formula & symmetry & case & theory & result & experiment \\
\hline
PdRuCo8 & P2/m, No. 10 & -3% biaxial strain in the (010) plane, other dimensions held & DFT-r2SCAN & N(E) within ~0.2 eV of EF 0.811 states/eV per atom; DOS spin polarization near EF -56.92 %; maximum spin magnetic moment on a single atom 1.974 μB & - \\
manganese phosphide (MnP) & P63/mmc, No. 194 & on the lattice of MnAs & DFT-PBEsol & N(E) within ~0.2 eV of EF 0.716 states/eV per atom; average Fermi velocity 3.217 10⁵ m/s; DOS spin polarization near EF -11.09 %; maximum spin magnetic moment on a single atom 2.637 μB & unstrained MnP (Pnma): ordered moment = 1.3 μB (for Mn) \\
rutile-type ruthenium(IV) oxide & - & - & vdW-DF2 & N(E) within ~0.2 eV of EF 0.584 states/eV per atom & - \\
HfZrSi2 & P21/m, No. 11 & -0.5% biaxial strain in the (001) plane & DFT-PBE & N(E) within ~0.2 eV of EF 0.244 states/eV per atom; energy relative to the unstrained structure 0.833 meV atom⁻¹; mean biaxial stress (tension positive) -1.392 GPa & - \\